Task: estimate the DFT (PBEsol) result for scheelite-type CaMoO4 (space group I41/a) (+1% biaxial strain in the (001) plane).
Answer: static dielectric constant κ 12.1
In experiments on unstrained CaMoO4 (I41/a), the static permittivity is 10.8 (ceramic, at microwave frequency).

Task: estimate the HSE03 result for InNi$_4$ (space group Imma).
Answer: calculated electronic band gap 0.00 eV

Task: estimate the vdW-DF3-opt2 result for CaPt2AlSn (space group P4/nmm).
Answer: cell volume per atom 20.2 Å3/atom

Task: estimate the hybrid DFT (HSE06) result for OsCsF$_6$ (space group R-3m) (ε_[1-100] = +0.5%, uniaxial).
Answer: maximum site-projected spin moment 2.353 Bohr magnetons, E$_{strained}$ − E$_{unstrained}$ -0.069 meV/atom and σ$_{uniaxial}$ (tensile > 0) 0.107 GPa

Task: estimate the mBEEF result for MgSc2TiO (space group P4/mmm).
Answer: cell volume per atom 16.9 Å3/atom

Q: What does DFT (r2SCAN) give for cubic Y$_2$O$_3$ (space group Ia-3)?
A: The cell volume per atom is 14.9 Å3/atom.
In experiments on it, the volume is 14.91 Å³/atom (diffraction).

Task: estimate the DFT (r2SCAN) result for AuGeBi (space group P3m1).
Answer: near-Fermi-level density of states (DOS, window half-width ≈ 0.2 eV) 0.401 states/eV per atom and ⟨v$_F$⟩ 9.015 10⁵ m/s

Task: estimate the DFT (PBEsol) result for Ni$_2$GeO$_4$ (space group Fd-3m) (pressurized to 7.5 GPa) (remark: doubtful: two programs disagree under PBEsol).
Answer: n at 193 nm 1.487